Calculated properties

[DFT-r2SCAN] tetragonal Al2Mn3Fe (No. 123) (remark: doubtful: two programs disagree under PBEsol): total magnetic moment per atom = 2.00 μB/atom
[DFT-r2SCAN] tetragonal CdZnPt8Co2 (No. 139), at 10 GPa: total magnetic moment per atom = 0.47 μB/atom
[DFT-r2SCAN] monoclinic Al2CuCo2 (No. 8): total magnetic moment per atom = 0.58 μB/atom
[HSE03] SnHfV2S8 (P2/m), on the lattice of SnHfNb2S8: total magnetic moment per atom = 0.17 μB/atom
[PBEsol+U] orthorhombic VMgO3 (No. 63): total magnetic moment per atom = 0.20 μB/atom
[LDA (VWN)] Ni3AgN (Pm-3m): total magnetic moment per atom = 0.00 μB/atom
[DFT-r2SCAN] cubic Co4MoTa (No. 216), on the lattice of HfMoCo4: total magnetic moment per atom = 1.25 μB/atom
[DFT-r2SCAN] Fe2Pd4CuPt (Cmmm), at 12 GPa: total magnetic moment per atom = 0.99 μB/atom
[PBEsol+SOC] tetragonal Fe5SiAs (No. 123): total magnetic moment per atom = 1.27 μB/atom
[r²SCAN+SOC] cubic ZnCo (No. 221) (remark: doubtful): total magnetic moment per atom = 0.52 μB/atom
[r²SCAN+rVV10] tetragonal CoRhCaP2 (No. 119): total magnetic moment per atom = 0.24 μB/atom
[DFT (LDA)] rhombohedral TiYBr6 (No. 146): total magnetic moment per atom = 0.12 μB/atom
[rMS-RPBEl] cubic Ga4Mn (No. 229): total magnetic moment per atom = 0.00 μB/atom
[SCAN] NaMoCl6 (R-3): total magnetic moment per atom = 0.12 μB/atom
[r²SCAN+rVV10] FeNi5 (Cmmm): total magnetic moment per atom = 1.10 μB/atom
[DFT-PBEsol] rhombohedral Co3PtSr2 (No. 166): total magnetic moment per atom = 0.64 μB/atom
[DFT-PBEsol] tetragonal Mn2La2O3Te2 (No. 139), -1.6% biaxial strain in the (100) plane: total magnetic moment per atom = 0.00 μB/atom
[DFT (LDA)] monoclinic MnPtSe4 (No. 10) (remark: not the ground state; doubtful: it relaxed to a cell whose proportions differ from the given one's by over 8%): total magnetic moment per atom = 0.38 μB/atom
[DFT (LDA)] tetragonal Fe2Sr2OSe2F2 (No. 139), at 12 GPa: total magnetic moment per atom = 0.76 μB/atom
[PBEsol+SOC] ZrCrAu8 (P4/m), on the lattice of ZrTiAu8: total magnetic moment per atom = 0.34 μB/atom
[MS-PBEl] L10 PtFe (No. 123), on the lattice of RuPt: total magnetic moment per atom = 1.71 μB/atom [lab value: unstrained PtFe (P4/mmm): net moment 1.7 μB/atom]
[AM05] hexagonal TiAs (No. 187), -1% biaxial strain in the (0001) plane: total magnetic moment per atom = 0.34 μB/atom
[DFT-r2SCAN] hexagonal CuCeGe (No. 194), +1.6% biaxial strain in the (0001) plane (remark: doubtful: the run may have ended in a false, metastable or unconverged electronic or spin state): total magnetic moment per atom = 0.33 μB/atom [lab value: unstrained CuCeGe (P63/mmc): saturation moment per atom 0.4 μB (powder, 4.2 K, magnetization to 35 T extrapolated to zero field)]
[DFT (LDA)] ThCr2Si2-type Co2LaP2 (No. 139): total magnetic moment per atom = 0.18 μB/atom [lab value: saturation moment per atom 0.16 μB]
[HISS] CuSiO3 (Pmma) (remark: not the ground state): total magnetic moment per atom = 0.20 μB/atom
[DFT-PBEsol] orthorhombic Hg3GaNi2Co2 (No. 69): total magnetic moment per atom = 0.10 μB/atom
[PBEsol+SOC] tetragonal ZnRuCa2O6 (No. 87), on the lattice of Sr2RuZnO6: total magnetic moment per atom = 0.20 μB/atom
[DFT-PBEsol] V2SiO5 (I41/amd), -3% uniaxial strain along [001]: total magnetic moment per atom = 0.44 μB/atom
[DFT-HSE06] orthorhombic Ni5Ir (No. 65), -2.25% biaxial strain in the (010) plane, other dimensions held (remark: doubtful: the cell isn't fully relaxed): total magnetic moment per atom = 0.90 μB/atom
[optB88-vdW] hexagonal Pt5Cr (No. 189) (remark: not the ground state): total magnetic moment per atom = 0.43 μB/atom
[PBEsol+SOC] tetragonal Ni2Co2GeSi (No. 99): total magnetic moment per atom = 0.12 μB/atom
[LAK] Ru2TiCN2 (I4/mmm), on the lattice of Hf2TiCN2: total magnetic moment per atom = 0.45 μB/atom